Calculated properties

At the GGA-PBEsol level, calcium titanate-type MgAl$_{2}$O$_{4}$ (+0.5% uniaxial strain along [001]) shows a volume of 9 Å³ per atom. Experimentally, unstrained MgAl2O4 (Fd-3m) has a volume of 9.87 Å³/atom (diffraction).
At the r²SCAN level, La$_{4}$Te$_{3}$SeS$_{3}$ [C2, No. 5] (on the lattice of Y4Te3SeS3) shows a lowest optical phonon at the zone centre (negative if imaginary) of -44.81 cm⁻¹, a mean electronic relative permittivity of 7.759 and a long-wavelength refractive index (mean over directions) of 2.786.